WC run on BeO [Fm-3m] finished: V/N = 6 Å^3/atom [experiment: BeO (P63mc): volume = 6.90 Å³/atom (diffraction)]
HSE06 run on LiCdPTe4 [I-4] finished: V/N = 34 Å^3/atom
rev-vdW-DF2 run on HgI [I4/mmm] finished: V/N = 35 Å^3/atom [experiment: volume = 35.39 Å³/atom (diffraction)]
SOGGA11 run on BaSiN2 [I-42d] finished: V/N = 14 Å^3/atom [experiment: BaSiN2 (Cmce): volume = 15.09 Å³/atom (150 K, diffraction)]
SOGGA run on CdMgZn3S2Te3 [Cm] finished: V/N = 26 Å^3/atom
vdW-DF-cx run on Mg3In [P63/mmc] finished: V/N = 22 Å^3/atom
HSE06 run on LaZn2Ge2 [P-3m1] finished: V/N = 22 Å^3/atom
PBE0 run on ordered Sc0.875In0.125N [P4/mmm] finished: V/N = 11 Å^3/atom
HSE06 run on TaTiMoRh [P4mm] finished: V/N = 16 Å^3/atom
r²SCAN+D3(BJ) run on ordered Mg0.5Cd0.5S [R-3m] finished: V/N = 24 Å^3/atom
PBEsol run on ScAsS2 [C2/c] finished: V/N = 21 Å^3/atom
r²SCAN+D3(BJ) run on Kr [P63/mmc], at 3 GPa finished: V/N = 34 Å^3/atom